{"formula": "C9H5N", "sg": "P-1, triclinic", "case": "+0.75% biaxial strain in the (001) plane", "xc": "r2SCAN+D3(BJ)", "energy difference ΔE with respect to the unstrained lattice [meV per atom]": 0.075, "avg. in-plane stress (+ = tension) [GPa]": 0.140}
{"formula": "Ti5LuHfSc", "sg": "Amm2, orthorhombic", "xc": "DFT (r2SCAN)", "formation energy from the elements [eV per atom]": 0.08}
{"formula": "distrontium cuprate", "sg": "Immm, orthorhombic", "case": "-1.5% biaxial strain in the (100) plane", "xc": "DFT (r2SCAN)", "a-axis lattice constant [angstrom]": 3.551, "b-axis length [angstrom]": 3.875, "unit cell dimension c [angstrom]": 12.44, "density ρ [g cm⁻³]": 5.566, "mean nearest-neighbor separation [angstrom]": 2.109, "d_min(Sr–first shell) [angstrom]": 2.458, "expt.": "Sr2CuO3 (Immm): a = 3.503, b = 3.916, c = 12.716 Å (diffraction, on the paper's own axes)"}
{"formula": "CuLaO3", "sg": "Pm-3m, cubic", "xc": "DFT (r2SCAN)", "VRH Poisson's ratio": 0.284, "aggregate compressional wave velocity VP [km s⁻¹]": 6.628, "polycrystalline transverse sound velocity [km s⁻¹]": 3.638, "ΘD (elastic) [K]": 537.3}